DFT results

TiTa2 (Fd-3m), fixed HfTa2 cell / PBEsol / density of states within about 0.2 eV of the Fermi energy 1.944 states/eV per atom / electron spin polarization in an energy window around EF -34.06 % / highest spin moment of any atom 0.554 μB
B2 RuAl, biaxial ε∥ = -1.2%, (001) plane / revTPSS (remark: without LO-TO splitting) / ω_max(Γ) 339 1/cm
Ag5LiF6 (P-3m1), biaxial ε∥ = -2%, (0001) plane / PBE / density of states within about 0.4 eV of the Fermi energy 0.071 states/eV per atom / energy relative to the unstrained structure 2.538 meV atom⁻¹ / mean biaxial stress (tension positive) -1.197 GPa
InGaAl2N4 (Cm), uniaxially strained by +1.2% along [010] / PBEsol / energy relative to the unstrained structure 1.287 meV atom⁻¹ / axial stress under uniaxial loading (tensile positive) 2.980 GPa
orthorhombic perovskite BaTiO3, uniaxially strained by +3% along [010], zero transverse strain / PET-OMat-S (machine-learned potential) (remark: without LO-TO splitting) / ω_max(Γ) 566 1/cm [experiment: unstrained BaTiO3 (Amm2): highest zone-centre phonon = 532 cm⁻¹ (Raman scattering)]
Fe3Co2Ni3 (P-4m2) / PBEsol / lattice parameter a 3.467 Å / lattice parameter c 7.173 Å / ρ 8.886 g/cc / mean NN distance 2.452 Å
SiGe (Imm2), biaxial ε∥ = +1%, (010) plane / vdW-DF2 / calculated Eg 0.6 eV [experiment: Si0.5Ge0.5 (alloy, amorphous): optical gap = 1.43 eV (film, hydrogenated a-Si,Ge:H, about 50 at.% Ge, magnetron sputtered, Tauc plot)]
Cd5STe4 (R3m) / LAK / conduction-band effective mass 0.13 m0
CaLaAlO4 (I4mm) / r2SCAN (remark: without LO-TO splitting) / ω_max(Γ) 729 1/cm
GaAl3O6 (R3), uniaxially strained by -3% along [0001] / PBE / atomic volume 9 Å³ per atom
GeAs2STe3 (Imm2) / PBE / lattice parameter a 5.715 Å / b-axis length 5.749 Å / lattice parameter c 11.85 Å / ρ 5.437 g/cc / mean NN distance 2.572 Å / d_min(S–first shell) 2.327 Å
InGa2Al2Sb5 (Imm2), biaxial ε∥ = -1%, (100) plane / SCAN / calculated minimum direct band gap 0.409 eV
LuAlS3 (C2/m) / PBE (remark: doubtful) / conduction-band effective mass 0.58 m0
InGaO3 (Cm), uniaxially strained by +1.5% along [010] / vdW-DF-C09 / conduction-band effective mass 0.19 m0
GaAlO3 (Cm) / RPBE / calculated minimum direct band gap 3.523 eV [experiment: GaAlO3 (alloy, R-3c): band gap = 6.45 eV (film, XPS energy-loss onset)]
In3P2As (P3m1), biaxial ε∥ = -0.75%, (0001) plane / LDA / lowest optical phonon frequency at Γ (imaginary shown as negative) 41.80 1/cm